{"formula": "AsPd5Pt", "sg": "P4/mmm", "case": "-1.5% biaxial strain in the (001) plane", "xc": "r2SCAN+rVV10", "computed band gap [eV]": 0.0}
{"formula": "B2 CoTi", "lab value": "bulk modulus = 154 GPa", "xc": "r²SCAN", "bulk modulus [GPa]": 161}
{"formula": "Co6MoRh", "sg": "P4/mmm", "xc": "GGA-PBEsol", "density of states within about 0.2 eV of the Fermi level [states/eV per atom]": 1.272, "spin polarisation near the Fermi level [%]": -18.17, "largest spin moment on one atom [μB]": 1.290}
{"formula": "Fe2Pt7", "sg": "P-62m", "xc": "EAM (force field)", "remark": "without LO-TO splitting", "top optical phonon [cm-1]": 213}
{"formula": "LaAg2Ga2", "sg": "I4/mmm", "xc": "r²SCAN", "density of states within about 0.2 eV of the Fermi level [states/eV per atom]": 0.498}
{"formula": "Cr2B", "sg": "I4/mcm", "case": "-1% uniaxial strain along [001]", "lab value": "unstrained Cr2B (I4/mcm): volume = 9.67 Å³/atom (diffraction)", "xc": "HSE", "volume [Å³/atom]": 9}
{"formula": "Sr2HfSnSe6", "sg": "P4mm", "xc": "TASK", "density of states within about 0.2 eV of the Fermi level [states/eV per atom]": 0.351}
{"formula": "Co2Fe2Ga2NiPt", "sg": "P-4m2", "xc": "SevenNet-l3i5 (machine-learned potential)", "bulk modulus [GPa]": 171}